Simulation summary

According to r²SCAN+D3(BJ), trigonal SiH (P-3m1, trigonal) (under biaxial strain of -3% in the (0001) plane) has a mean atomic volume of 15.4 Å³/atom. Experimentally, unstrained SiH (P-3m1) has a volume of 17.15 Å³/atom (diffraction).

According to GGA-PBE, orthorhombic CdPbSSe (Pmm2, orthorhombic) has a mean atomic volume of 27.4 Å³/atom.

According to PET-OMat-S (machine-learned potential), an isolated sheet of gallium monosulfide (strained +1.2% along both in-plane axes) has a lowest ω<sub>opt</sub>(Γ) (< 0 if imaginary) of 67.09 cm⁻¹.

At the GW (G0W0 from PBE) level, wurtzite zinc monosulfide (P6<sub>3</sub>mc, hexagonal) (under biaxial strain of +2% in the (0001) plane) shows a theoretical min. direct gap of 3.045 eV. Experimentally, unstrained ZnS (2H, P63mc) has a band gap of 3.91 eV (2 K, gap at Gamma).

At the GGA-PBEsol level, full-Heusler GaZrCo<sub>2</sub> shows a mean atomic volume of 13.4 Å³/atom.

At the GGA-PBEsol level, trigonal TiSiC<sub>2</sub> (P3m1, trigonal) (P3m1 configuration, 38% heteroatomic pairs) shows a mean atomic volume of 11.6 Å³/atom.

According to PBE+D3(BJ), hexagonal ReZrSe<sub>4</sub> (P-6m2, hexagonal) (uniaxial [11-20] strain of +2.4%, laterally clamped) has a N(E) within ~0.2 eV of E<sub>F</sub> of 0.586 states/eV per atom, a total energy per atom referenced to zero strain of 3.398 meV/atom and a uniaxial normal stress (compression negative) of 2.506 GPa.

At the WC level, monoclinic Ti<sub>4</sub>Hf<sub>3</sub>N<sub>7</sub> (C2/m, monoclinic) shows a N(E) within ~0.4 eV of E<sub>F</sub> of 0.398 states/eV per atom.

According to GGA-PBEsol, In2GaP3 (I-4m2) (on the lattice of In2GaAs3) (remark: doubtful: a control may not isolate what it is meant to, or may not be quite as described) has a bulk modulus B<sub>0</sub> of 41 GPa.

According to GGA-PBEsol, tetragonal Zr<sub>2</sub>PbSrO<sub>6</sub> (I-42m, tetragonal) (under biaxial strain of -1.5% in the (001) plane) (remark: doubtful) has a hole effective mass m<sub>h</sub>* harmonically averaged over directions of 1.304 m₀.

At the GGA-PBEsol level, D022 TaAl3 (I4/mmm) (+1% uniaxial strain along [110]) shows an average transverse strain of -0.137 %.

According to r²SCAN, monoclinic GeSi<sub>7</sub> (Pm, monoclinic) (uniaxial [001] strain of +1.2%) has a total energy per atom referenced to zero strain of 1.603 meV/atom and a uniaxial normal stress (compression negative) of 2.127 GPa.